NbMo2CrN2 in P4mm, +1% biaxial strain in the (001) plane by DFT-PBEsol → a-axis lattice constant 3.064 Å, cell length c 7.513 Å, crystal density 8.590 g/cm3, nearest-neighbor distance averaged over all atoms 2.065 Å, shortest N–neighbor distance in the first coordination shell 1.984 Å, longest N bond length in the first coordination shell 2.177 Å
Ca3In2O6 in I4/mmm, pressure: 6 GPa by DFT-r2SCAN → a-axis lattice constant 4.011 Å, cell length c 19.01 Å, crystal density 4.842 g/cm3, nearest-neighbor distance averaged over all atoms 2.097 Å, shortest O–neighbor distance in the first coordination shell 2.036 Å, longest O bond length in the first coordination shell 2.127 Å
Zr5Te4 in I4/m, -0.8% (001) biaxial strain by DFT-r2SCAN → a-axis lattice constant 10.77 Å, cell length c 3.905 Å, crystal density 7.082 g/cm3, nearest-neighbor distance averaged over all atoms 2.949 Å, shortest Te–neighbor distance in the first coordination shell 2.933 Å, longest Te bond length in the first coordination shell 3.077 Å; vs lab value: unstrained Zr5Te4 (I4/m): a = 10.766, c = 3.842 Å (293 K, diffraction)
Y4Ag3Zn in P4/mmm, -1% (001) biaxial strain by DFT-r2SCAN → a-axis lattice constant 3.572 Å, cell length c 14.61 Å, crystal density 6.634 g/cm3, nearest-neighbor distance averaged over all atoms 3.110 Å, shortest Y–neighbor distance in the first coordination shell 3.080 Å, longest Y bond length in the first coordination shell 3.693 Å
C12H4I4O2S4 in P-1, +0.5% (100) biaxial strain by r2SCAN+rVV10 → a-axis lattice constant 6.851 Å, length of lattice vector b 7.487 Å, cell length c 9.793 Å, crystal density 3.118 g/cm3, nearest-neighbor distance averaged over all atoms 1.426 Å, shortest O–neighbor distance in the first coordination shell 1.239 Å; vs lab value: C12H4I4O2S4 (P-1): a = 7.1, b = 7.729, c = 9.751 Å (single crystal, 300 K, synchrotron single-crystal X-ray diffraction, on the paper's own axes)
Ag12CuAu in Cmmm, uniaxial strain ∥ [100]: -1% by DFT-r2SCAN → a-axis lattice constant 4.029 Å, length of lattice vector b 28.68 Å, cell length c 4.094 Å, crystal density 10.91 g/cm3, nearest-neighbor distance averaged over all atoms 2.848 Å, shortest Au–neighbor distance in the first coordination shell 2.819 Å
LaZnGa in P63/mmc by DFT-r2SCAN → a-axis lattice constant 4.489 Å, cell length c 8.069 Å, crystal density 6.463 g/cm3, nearest-neighbor distance averaged over all atoms 2.822 Å
PuIn2 in Cmmm, +1.5% biaxial strain in the (100) plane by DFT-PBEsol (remark: not the ground state) → a-axis lattice constant 5.014 Å, length of lattice vector b 8.951 Å, cell length c 3.199 Å, crystal density 10.96 g/cm3, nearest-neighbor distance averaged over all atoms 3.008 Å, shortest Pu–neighbor distance in the first coordination shell 3.199 Å
In2Al5P6As in R3m, +1.5% biaxial strain in the (11-20) plane by DFT-HSE06 → a-axis lattice constant 4.010 Å, cell length c 69.22 Å, crystal density 3.271 g/cm3, nearest-neighbor distance averaged over all atoms 2.411 Å, shortest As–neighbor distance in the first coordination shell 2.450 Å, longest As bond length in the first coordination shell 2.657 Å
BaNb2O6 in Pmma, +0.8% biaxial strain in the (010) plane by DFT-r2SCAN → a-axis lattice constant 10.59 Å, length of lattice vector b 3.916 Å, cell length c 6.209 Å, crystal density 5.406 g/cm3, nearest-neighbor distance averaged over all atoms 2.061 Å, shortest Ba–neighbor distance in the first coordination shell 2.811 Å; vs lab value: unstrained BaNb2O6 (phase not stated): density 5.44 g/cm³
Ca2MgS3 in P-3m1 by DFT-PBEsol → a-axis lattice constant 3.878 Å, cell length c 9.489 Å, crystal density 2.695 g/cm3, nearest-neighbor distance averaged over all atoms 2.719 Å
SeO2 in P212121 by HSE06+D3 → a-axis lattice constant 4.328 Å, cell length c 8.031 Å, crystal density 4.059 g/cm3, nearest-neighbor distance averaged over all atoms 1.670 Å, shortest O–neighbor distance in the first coordination shell 1.615 Å, longest O bond length in the first coordination shell 1.842 Å; vs lab value: SeO2 (selenolite, tetragonal, P42/mbc): density 4.161 g/cm³ (299 K, X-ray diffraction)
IrCo6Ni5 in Cmmm by DFT-r2SCAN → a-axis lattice constant 3.564 Å, length of lattice vector b 10.28 Å, cell length c 7.233 Å, crystal density 10.52 g/cm3, nearest-neighbor distance averaged over all atoms 2.449 Å
FePtNi14 in Amm2, -1.5% biaxial strain in the (100) plane by DFT-PBEsol → a-axis lattice constant 8.173 Å, length of lattice vector b 4.897 Å, cell length c 8.462 Å, crystal density 10.52 g/cm3, nearest-neighbor distance averaged over all atoms 2.431 Å, shortest Fe–neighbor distance in the first coordination shell 2.436 Å
Zr2HfS2Se4 in P3m1, +1.5% biaxial strain in the (0001) plane by r2SCAN+rVV10 → a-axis lattice constant 3.792 Å, cell length c 18.13 Å, crystal density 5.447 g/cm3, nearest-neighbor distance averaged over all atoms 2.640 Å, shortest Hf–neighbor distance in the first coordination shell 2.563 Å, longest Hf bond length in the first coordination shell 2.688 Å
Nb2ZrSeTe5 in P3m1 by r2SCAN+D3(BJ) → a-axis lattice constant 3.732 Å, cell length c 20.13 Å, crystal density 6.797 g/cm3, nearest-neighbor distance averaged over all atoms 2.788 Å, shortest Nb–neighbor distance in the first coordination shell 2.630 Å, longest Nb bond length in the first coordination shell 2.823 Å
MnFeNi2 in Pmmm, uniaxial strain ∥ [001]: +1.5% by DFT-PBEsol (remark: not the ground state) → a-axis lattice constant 2.453 Å, length of lattice vector b 3.530 Å, cell length c 4.986 Å, crystal density 8.777 g/cm3, nearest-neighbor distance averaged over all atoms 2.453 Å, shortest Ni–neighbor distance in the first coordination shell 2.453 Å
CsSnBr3 (cesium tin bromide) in P4/mbm, +1.5% (001) biaxial strain by DFT-HSE06 → a-axis lattice constant 8.331 Å, cell length c 5.857 Å, crystal density 4.014 g/cm3, nearest-neighbor distance averaged over all atoms 3.136 Å, shortest Cs–neighbor distance in the first coordination shell 3.875 Å, longest Cs bond length in the first coordination shell 4.166 Å; vs lab value: unstrained CsSnBr3 (P4/mbm): a = 8.179, c = 5.819 Å (270 K, synchrotron X-ray powder diffraction)
Lu3ScHfN4 in Cm by DFT-r2SCAN → a-axis lattice constant 10.37 Å, length of lattice vector b 4.703 Å, cell length c 7.322 Å, crystal density 10.52 g/cm3, nearest-neighbor distance averaged over all atoms 2.227 Å, angle β between the conventional lattice vectors a and c 134.7 °
C16H48Ge4In2P2 in P-1 by HSE06+D3 → a-axis lattice constant 9.182 Å, length of lattice vector b 9.448 Å, cell length c 9.675 Å, crystal density 1.825 g/cm3, nearest-neighbor distance averaged over all atoms 1.201 Å
K2CeAg2S4 in C2/m, uniaxial strain ∥ [001]: -1.5% by DFT-r2SCAN → a-axis lattice constant 14.96 Å, length of lattice vector b 4.142 Å, cell length c 7.534 Å, crystal density 4.263 g/cm3, nearest-neighbor distance averaged over all atoms 2.708 Å, shortest Ce–neighbor distance in the first coordination shell 2.765 Å
TiRu4Al3 in P4/mmm by DFT-r2SCAN → a-axis lattice constant 6.003 Å, cell length c 3.014 Å, crystal density 8.152 g/cm3, nearest-neighbor distance averaged over all atoms 2.593 Å
C2H4O2SSe in Pc, pressure: 3 GPa by r2SCAN+D3(BJ) → a-axis lattice constant 5.293 Å, length of lattice vector b 5.170 Å, cell length c 8.343 Å, crystal density 2.811 g/cm3, nearest-neighbor distance averaged over all atoms 1.280 Å, shortest O–neighbor distance in the first coordination shell 1.447 Å; vs lab value: C2H4O2SSe (Pc): a = 5.62, b = 5.429 Å (single crystal, 173 K, single-crystal X-ray diffraction, on the paper's own axes)
CuAuAl2Se4 in I-4, at 4 GPa by DFT-HSE06 → a-axis lattice constant 5.654 Å, cell length c 10.93 Å, crystal density 5.990 g/cm3, nearest-neighbor distance averaged over all atoms 2.393 Å, shortest Au–neighbor distance in the first coordination shell 2.559 Å, longest Au bond length in the first coordination shell 2.559 Å